Crystal, Space group, Case, Functional, Remark, Work function [eV], lab value
bcc Fe, Im-3m, "(111) surface, 4.1 Å film", GGA-PBEsol, -, 4.0, work function 4.81 eV ((111) face)
half-Heusler ScAuSn, -, "(110) face, slab thickness = 9.1 Å", GGA-PBE, -, 4.1, -
SnMoS₄, Pmmn, "freestanding sheet, 2L", PBE+D3(BJ), -, 5.9, -
CaSb₂, -, "(010) surface slab, thickness ≈ 9 Å, Mg substituted for the outermost Ca", GGA-PBE, -, 4.2, -
PtCu₃, C2/m, "(010) face, slab thickness = 8.1 Å", GGA-PBEsol, -, 4.7, -
clinocervantite (SbO₂), -, "(001) face, slab thickness = 9.1 Å", GGA-PBEsol, -, 5.4, -
β-NiAl, -, "(110) face, slab thickness = 6.1 Å", GGA-PBEsol, -, 4.8, "work function 4.81 eV (CsCl structure (B2), (110) face, photoemission low-energy cutoff)"
D022 TaAl3, I4/mmm, "(100) surface, 3.8 Å film", RPBE, -, 3.9, "TaAl3 (phase not stated): work function 3 eV (1500 K, approximate)"
TaS₂, R3̄m, "freestanding sheet, 1L nanosheet", rev-vdW-DF2, -, 5.2, TaS2 (P63/mmc): work function 5.6 eV
MnP-type PdSn, -, "(001) face, slab thickness = 9.4 Å", GGA-PBE, -, 4.2, -
TaTe₂, P6₃mc, "freestanding sheet, 2L", PBE+D3(BJ), -, 5.0, -
Ta₅NbC₆, C2/m, "(100) face, slab thickness = 4.7 Å", GGA-PBEsol, -, 4.3, -
CaAgP, P-62m, "(10-10) surface, 6.0 Å film", GGA-PBEsol, doubtful, 2.9, -
SrBi3, Pm-3m, "(111) surface, 5.8 Å film", revPBE+D3(BJ), -, 3.4, -
WC-type NbN, -, "(112̄0) face, slab thickness = 13.3 Å", r²SCAN, -, 4.1, NbN (phase not stated): work function 3.92 eV
L10 PdPt, -, "(101) face, slab thickness = 9.1 Å", GGA-PBE, -, 5.5, -
B2 FeAl, -, "(110) face, slab thickness = 4.0 Å", GGA-PBEsol, -, 4.5, -
inverse Heusler Fe₂NiSi, -, "(110) face, slab thickness = 7.9 Å", GGA-PBE, -, 4.6, -
W₃Ge₂Si₄, -, "(100) surface slab, thickness ≈ 12 Å, indexed as {112} in the underlying tetragonal cell", GGA-PBE, -, 4.5, -
NiRu, P4/mmm, "(110) face, slab thickness = 10.9 Å", r²SCAN, -, 4.9, -
L12-ordered CuAu₃, -, "(111) face, slab thickness = 9.2 Å", GGA-PBEsol, -, 5.1, -
TiSb₂, -, "(101) surface slab, thickness ≈ 11 Å, Pb substituted for the outermost Sb", r²SCAN, -, 4.0, -
TaN, -, "(112̄0) surface slab, slab thickness of about 7 Å", GGA-PBE, -, 4.4, -
NiAgCu₂Al₂, P4mm, "(110) face, slab thickness = 8.6 Å", AM05, -, 4.5, -